PbCrO(BO3) (Pnma): theory against experiment

Volume. Calculations give 12.18 Å³/atom with DFT-r2SCAN, 12.28 Å³/atom with DFT-HSE06, 11.94 Å³/atom with r²SCAN+rVV10, 12.87 Å³/atom with PBE+U and 12.21 Å³/atom with r²SCAN+U. Experiment gives 12.00 Å³/atom (diffraction).

Curie-Weiss temperature. Calculations give 3.3 K with r²SCAN+U. Measurements give -45 K.